First-principles data

formula  symmetry  experimental value  functional  result
monoclinic CrO₄Ru  P2/c  -  r²SCAN+U  maximum atomic magnetic moment μ_max 2.25 μ_B; saturation magnetic polarisation Js 0.00 T; ferromagnetic stabilization energy relative to the lowest competing magnetic order -221 meV per magnetic atom
Cs2NaBiCl6  Fm-3m  -  r²SCAN+rVV10  mass density 3.78 g/cc; decomposition energy (negative if stable) -12 meV atom⁻¹; energy of cohesion 3.25 eV/atom
ScCo  Pm-3m  -  PBE  maximum atomic magnetic moment μ_max 0.46 μ_B; saturation magnetic polarisation Js 0.00 T; abs(P(EF)) 0.0 %; ferromagnetic stabilization energy relative to the lowest competing magnetic order -5.1 meV per magnetic atom
monoclinic Be₂H₆Mg  C2  -  r2SCAN  electronic part of the relative permittivity at the r²SCAN level 3.03
fergusonite LuNbO₄  -  -  r2SCAN  mass density 7.74 g/cc; decomposition energy (negative if stable) -105 meV atom⁻¹; energy of cohesion 7.11 eV/atom
orthorhombic CaNb₂O₄  Pmc2₁  -  r2SCAN  total magnetic moment per atom 0.00 μ_B/atom
RbKSrWO5  P4/nmm  -  PBEsol, harmonic  lowest Γ-point optical phonon frequency (PBEsol, negative if imaginary) 51 1/cm; highest Γ-point phonon frequency without LO-TO splitting (PBEsol) 857 1/cm; lowest cell-doubling zone-boundary phonon frequency from PBEsol (imaginary frequencies given as negative) -39 1/cm; PBEsol frequency of the most unstable phonon mode (negative, or 0 if no mode is unstable) -39 1/cm; maximum lattice vibrational frequency at the PBEsol level 874 1/cm
triclinic H₁₂O₃Si₄  P1  -  r²SCAN+rVV10  formation energy -0.62 eV/atom
hexagonal AlCTaTi  P6₃mc  -  PBE  mass density 7.84 g/cc; decomposition energy (negative if stable) -40 meV atom⁻¹; energy of cohesion 6.84 eV/atom; density of states at the Fermi level 0.33 per eV per atom
rhombohedral O₃Rb₂Sn₂  R3̄m  volume = 23.07 Å³/atom (diffraction)  r²SCAN+U  atomic volume 23.3 Å3/atom
tetragonal ClCsF₂  I4/mcm  -  r²SCAN+rVV10  atomic volume 22.3 Å3/atom
rhombohedral CrO₆Rh₂V  R3  -  r2SCAN  formation energy -1.72 eV/atom
Sr2CrO3  Immm  -  r²SCAN+U+rVV10  atomic volume 14.7 Å3/atom
KAgPdI6  P-31c  -  HSE06  theoretical energy band gap 0.47 eV
CeTa2O6  C2/m  -  PBE  mass density 7.72 g/cc; decomposition energy (negative if stable) 61 meV atom⁻¹; energy of cohesion 7.31 eV/atom; density of states at the Fermi level 0.31 per eV per atom
monoclinic Li₂S₄SnZn  Pc  band gap = 2.87 eV (powder, diffuse reflectance)  r²SCANh  theoretical energy band gap 3.41 eV
monoclinic S₃Se₂TeW₃  Cm  -  HSE06  theoretical minimum direct energy gap 1.66 eV
AgHgSI  Pmma  AgHgSI (low-temperature orthorhombic): density = 6.68 g/cm³ (X-ray density)  PBE  mass density 6.30 g/cc; decomposition energy (negative if stable) -2 meV atom⁻¹; energy of cohesion 1.99 eV/atom
LiVN2  Pna21  -  r2SCAN  formation energy -1.02 eV/atom
tetragonal O₉P₂VZn₂  I4cm  ordered moment = 0.66 μB (for V, 1.5 K, neutron powder diffraction)  r²SCAN+U  maximum atomic magnetic moment μ_max 0.72 μ_B; saturation magnetic polarisation Js 0.00 T; ferromagnetic stabilization energy relative to the lowest competing magnetic order -1 meV per magnetic atom
LiRhIrGa4  P4/mmm  -  r2SCAN  incompressibility 137 GPa
monoclinic B₂BeO₄  Pc  -  HSE06  theoretical energy band gap 10.38 eV
rhombohedral BeCFLiO₃  R3  -  DD-r²SCANH  theoretical energy band gap 11.58 eV
orthorhombic Fe₂NiO₆Ti  Imma  -  r²SCAN+U  maximum atomic magnetic moment μ_max 3.97 μ_B; saturation magnetic polarisation Js 0.05 T; ferromagnetic stabilization energy relative to the lowest competing magnetic order -114 meV per magnetic atom